Computed values

## cubic AlPt3 [Pm-3m], biaxial ε∥ = -1.6%, (001) plane
GGA-PBEsol results
volume: 14 Å³/atom

## cubic BaZrO3 [Pm-3m], -0.8% uniaxial strain along [110]
GGA-PBE results
calculated smallest direct gap: 3.369 eV
experiment: unstrained BaZrO3 (cubic perovskite, Pm-3m): smallest direct gap = 4.89 eV (UV-visible transmittance)

## BiLiOS [P4/nmm]
HSE results
calculated band gap: 2.4 eV

## monoclinic Al2GaN4Sc [Cm], 5 GPa
GGA-PBEsol results
volume: 11 Å³/atom